Calculated properties

With EAM (force field), we obtain for Au₃Cu [I4/mmm, no. 139] ((100) plane strained biaxially by -2.4%) a volume of 15.3 Å³ per atom. Measurements on unstrained Au3Cu (Pm-3m) find a volume of 17.07 Å³/atom (diffraction).

With r2SCAN+SOC, we obtain for Sc6Si2Te3Se [C2] a formation energy of -1.27 eV per atom.

Calculations on CaPt₄Ag [F4̄3m, no. 216] with HSE06 yield a calculated band gap of 0.00 eV.

Calculations on Zr₃Ti₆CN₂ [C2/m, no. 12] ((001) plane strained biaxially by +1.6%) with r2SCAN yield a lattice constant a of 7.833 Å, a lattice constant b of 8.710 Å, a lattice constant c of 5.547 Å, a density of 5.287 g/cm³, a mean distance to the nearest neighbour of 2.136 Å and a shortest distance from C to its first shell of neighbours of 2.089 Å.

With r2SCAN+D4, we obtain for Al₂Te₃Se₂ [Cm, no. 8] a highest zone-centre vibration of the computed cell of 377.9 cm⁻¹ and an energy of mixing from Al2Se5 and Al2Te5 in the I4/m structure of 75.43 meV/atom.

With r2SCAN, we obtain for rutile-type ZrO2 [P42/mnm] (+3% biaxial strain in the (001) plane) an energy relative to the unstrained cell of 23.29 meV/atom and a mean in-plane stress, positive in tension of 9.524 GPa.

With HSE06, we obtain for Eu₄PtPd [C2/m, no. 12] a calculated band gap of 0.00 eV.

With r2SCAN, we obtain for Ta₂PdSi₂ [Immm, no. 71] a volume of 15.0 Å³ per atom.

Calculations on β-cristobalite-type germanium dioxide [I4̄2d, no. 122] ((001) plane strained biaxially by +3%) with PBEsol yield an energy relative to the unstrained cell of 2.489 meV/atom and a mean in-plane stress, positive in tension of 0.991 GPa.

With r2SCAN, we obtain for InAl3P4 [Pmm2] a highest zone-centre vibration of the computed cell of 443.4 cm⁻¹.

With r2SCAN, we obtain for HfGeS₄ [I4₁/a, no. 88] (remark: without LO-TO splitting) a highest zone-center phonon of 407 cm⁻¹.

Calculations on Ta2O5 [Pmmn] with HSE06 yield a calculated band gap of 3.85 eV. As measured, Ta2O5 (phase not stated) has a band gap of 4.0 eV.

Calculations on MgAg₂SiTe₄ [I4̄2m, no. 121] with EV93 yield a calculated smallest direct gap of 0.962 eV.

Calculations on ordered Hf₀.₅Zr₀.₅O₂ [Pc, no. 7] with LDA (remark: doubtful: it includes the strain energy of another functional's geometry) yield an energy of mixing from HfO2 and ZrO2 in the P21/c structure of 0.951 meV/atom.

With PBEsol, we obtain for CoCuSn₂ [P3̄m1, no. 164] (remark: without LO-TO splitting) a highest zone-center phonon of 249 cm⁻¹.

Calculations on GeAsSe [Pnna, no. 52] (uniaxial [010] strain of +0.75%) with rVV10 yield a volume of 26.7 Å³ per atom. In experiments on unstrained GeAsSe (Pnna), the volume is 24.94 Å³/atom (diffraction).